Calculated properties

r2SCAN+U predicts that orthorhombic Ac₂Mg₂O₅ (Ima2) has a heat of formation of -3.35 eV per atom.
the study of a defect (r2SCAN, against HSE06's band edges) gives C(N) in orthorhombic Ge₂LiN₃ (Cmc2₁) a defect formation energy at mid-gap under the most favorable growth conditions of 3.15 eV.
DFT-HSE06 predicts that monoclinic O₅Sr₃Tl₄ (P2₁/m) has a total magnetic moment per atom of 0.00 μ_B/atom.
r2SCAN+rVV10 predicts that trigonal BiCuSe₂ (P3̄m1) has a heat of formation of -0.30 eV per atom. When BiCuSe2 (phase not stated) is measured, the formation enthalpy is -105.9 kJ/mol (298 K, EMF).
DFT-r2SCAN predicts that hexagonal Hf₂Sn (P6₃/mmc) has a modulus of elasticity in shear of 61 GPa and an elastic modulus of 156 GPa.
DFT-r2SCAN predicts that HfZrCo2Al8Sb4 (I4/mmm) has a ρ of 5.61 g cm⁻³, an energy above the convex hull of competing phases of 354 meV per atom, a cohesive energy of 3.87 eV per atom and an electronic density of states at the Fermi level N(EF) of 0.17 per eV per atom.
DFT-r2SCAN gives TbWN3 (Iba2) a heat of formation of -1.18 eV per atom.
DFT-r2SCAN predicts that tetragonal O₆SiTeZn (P4₂nm) has a volume per atom of 9.8 Å³ per atom.
r2SCANh gives Gd2MgZrO6 (P21/c) a maximum magnetic moment on an individual atom of 6.87 Bohr magnetons, a saturation magnetic polarisation Js of 0.00 T and an energy gain of the FM state over the most stable alternative spin configuration of -1 meV per magnetic atom.
DFT-HSE06 gives tetragonal BaFeO₃ (I4/mmm) (remark: the magnetic order is undecided) a total magnetic moment per atom of 0.81 μ_B/atom. When BaFeO3 (cubic perovskite, Pm-3m) is measured, the saturation moment per atom is 0.7 μB (powder, in a saturating field, magnetisation).
DFT-HSE06 predicts that La6Si2O3N6 (P-1) has a calculated energy band gap of 0.90 eV.
DFT-r2SCAN predicts that Ti3O2N2 (R-3m) has a modulus of elasticity in shear of 51 GPa and an elastic modulus of 128 GPa.
DFT-HSE06 predicts that tetragonal As₄BeMgSi₂ (I4̄) has a volume per atom of 21.1 Å³ per atom.
DFT-PBEsol gives cubic AlCMn₃ (Pm3̄m) (compare: mixture) an Eg (PBEsol) of 0.00 eV.
r2SCAN+rVV10 predicts that monoclinic FO₆RbW₂ (C2) has a ρ of 6.20 g cm⁻³ and a cohesive energy of 6.05 eV per atom.
DFT-r2SCAN gives SrZrTeO6 (P312) a calculated energy band gap of 3.43 eV.